Y6Al2C [Fm-3m] by DFT-r2SCAN -> volume 25.4 Å³/atom
AgSnSiSe4 [C2] by MACE-MPA-0 (machine-learned potential) -> volume 29.9 Å³/atom
Ca2CdSb2 [Pnma] by DFT-HSE06 -> volume 30.0 Å³/atom [experiment: volume = 29.25 Å³/atom (120 K, diffraction)]
YNi4ZnSn2 [R-3m] by DFT-PBEsol -> volume 15.5 Å³/atom
Ti10B5CSi4 [Pm] by PET-MAD-S 1.6 (machine-learned potential) -> volume 13.2 Å³/atom
double perovskite Sr2IrCuO6 by DFT-PBEsol (remark: not the ground state) -> volume 12.1 Å³/atom
CsMgBi [P4/nmm] by PET-MAD-S 1.6 (machine-learned potential) -> volume 38.4 Å³/atom
CsC [Pnma] by DFT-r2SCAN -> volume 31.5 Å³/atom
Mo2Mn3Co [R-3m] by DFT-HSE06 -> volume 11.8 Å³/atom
PdCu2Al [F-43m] by EAM (force field) -> volume 13.9 Å³/atom
CoAgCu [P2/m] by MACE-MPA-0 (machine-learned potential) -> volume 13.7 Å³/atom
LiAgC2 [P-6m2] by DFT-HSE06 -> volume 16.9 Å³/atom
RaCaScSbO6 [F-43m] by r2SCAN-L -> volume 13.6 Å³/atom
AlInGa3P5 [Cm] by DFT-HSE06 -> volume 21.4 Å³/atom
B1 magnesium selenide by DFT-HSE06 -> volume 20.3 Å³/atom
NiPdSe2 [Pnnm] by SevenNet-l3i5 (machine-learned potential) -> volume 17.5 Å³/atom
PbAl2S4 [P4/nbm] by DFT-r2SCAN -> volume 23.3 Å³/atom
CdGeTeO6 [P312] by DFT-r2SCAN -> volume 12.0 Å³/atom
LaTiO3 [C2/m] by DFT-PBEsol -> volume 14.8 Å³/atom [experiment: LaTiO3 (Pm-3m): volume = 12.05 Å³/atom (diffraction)]
Ni3Al [P63/mmc] by DFT (LDA) -> volume 10.6 Å³/atom
Hf2ZrNi4Si4 [Immm] by vdW-DF2 -> volume 15.0 Å³/atom
Ac4Cd4AsP3O4 [I4mm] by SevenNet-0 (machine-learned potential) -> volume 21.7 Å³/atom
rock-salt SnSe [Fm-3m] by revTPSS -> volume 26.8 Å³/atom [experiment: volume = 27.27 Å³/atom (diffraction)]
AgMnBr3 [C2/m] by DFT-PBEsol -> volume 25.9 Å³/atom